Computed values

According to rSCAN, As4Be3La2 [P-6m2] has a volume of 24.3 Å³/atom.
According to PET-OMAD-S (machine-learned potential), Al2Ga2N6ScY [Pmm2] has a volume of 10.3 Å³/atom.
At the DFT-PBEsol level, fluorite-type nickel disilicide shows a volume of 13.1 Å³/atom. Experiment gives it a volume of 13.17 Å³/atom (diffraction).
According to DFT-PBE, ordered Sc0.25In0.75N [Pm-3m] has a volume of 12.7 Å³/atom.